First-principles data

YScInN3 [Imm2] by GGA-PBEsol (remark: without LO-TO splitting) -> highest phonon wavenumber at q = 0 (without LO–TO splitting) 531 cm-1
Ge3Si [C2/m], -0.8% (100) biaxial strain by GGA-PBEsol (remark: without LO-TO splitting) -> highest phonon wavenumber at q = 0 (without LO–TO splitting) 460 cm-1
InAlO3 [R3c], lattice parameters set to InGaO3 values by MACE-MPA-0+D3(BJ) (machine-learned potential) (remark: without LO-TO splitting) -> highest phonon wavenumber at q = 0 (without LO–TO splitting) 595 cm-1
GePbCSn [Pmm2] by SevenNet-0 (machine-learned potential) (remark: doubtful: it relaxed to a cell whose proportions differ from the given one's by over 8%; without LO-TO splitting) -> highest phonon wavenumber at q = 0 (without LO–TO splitting) 492 cm-1
MoP [P-6m2], uniaxially strained by -3% along [11-20] by GGA-PBE (remark: without LO-TO splitting) -> highest phonon wavenumber at q = 0 (without LO–TO splitting) 405 cm-1; vs observed: unstrained MoP (P-6m2): highest zone-centre phonon = 409 cm⁻¹ (single crystal, Raman at room temperature)
Mg2AsCl [P3m1], -2.4% (0001) biaxial strain by MACE-MPA-0+D3(BJ) (machine-learned potential) (remark: without LO-TO splitting) -> highest phonon wavenumber at q = 0 (without LO–TO splitting) 325 cm-1
ZrSn3S7Te [R3m] by SevenNet-0 (machine-learned potential) (remark: without LO-TO splitting) -> highest phonon wavenumber at q = 0 (without LO–TO splitting) 297 cm-1
SiO2 [I-42d] by r2SCAN+D3(BJ) (remark: without LO-TO splitting) -> highest phonon wavenumber at q = 0 (without LO–TO splitting) 1121 cm-1; vs observed: SiO2 (rutile (stishovite), P42/mnm): highest zone-centre phonon = 967 cm⁻¹ (Raman scattering)
NbTaW2 [P4/mmm] by SevenNet-0 (machine-learned potential) (remark: without LO-TO splitting) -> highest phonon wavenumber at q = 0 (without LO–TO splitting) 173 cm-1
GeSiO4 [Cmmm], uniaxially strained by -0.75% along [100] by GGA-PBEsol (remark: without LO-TO splitting) -> highest phonon wavenumber at q = 0 (without LO–TO splitting) 879 cm-1
TiSiO4 [Cmmm] by BLYP (remark: without LO-TO splitting) -> highest phonon wavenumber at q = 0 (without LO–TO splitting) 813 cm-1
BaSn2P2 [I4/mmm] by PET-MAD-S 1.6 (machine-learned potential) (remark: without LO-TO splitting) -> highest phonon wavenumber at q = 0 (without LO–TO splitting) 185 cm-1
GaP, -2% (110) biaxial strain by GGA-PBEsol (remark: without LO-TO splitting) -> highest phonon wavenumber at q = 0 (without LO–TO splitting) 374 cm-1; vs observed: unstrained GaP (zinc blende, F-43m): highest zone-centre phonon = 367 cm⁻¹ (Raman spectroscopy)
AlPO4 [I-4], uniaxially strained by +2.4% along [110] by GGA-PBEsol (remark: without LO-TO splitting) -> highest phonon wavenumber at q = 0 (without LO–TO splitting) 1102 cm-1
B2Al3As4Sb [Cm] by PET-OMat-S+D3(BJ) (machine-learned potential) (remark: without LO-TO splitting) -> highest phonon wavenumber at q = 0 (without LO–TO splitting) 666 cm-1
BiSbS3, nanosheet, lattice parameters set to BiSbSe3 values by GGA-PBEsol (remark: without LO-TO splitting) -> highest phonon wavenumber at q = 0 (without LO–TO splitting) 252 cm-1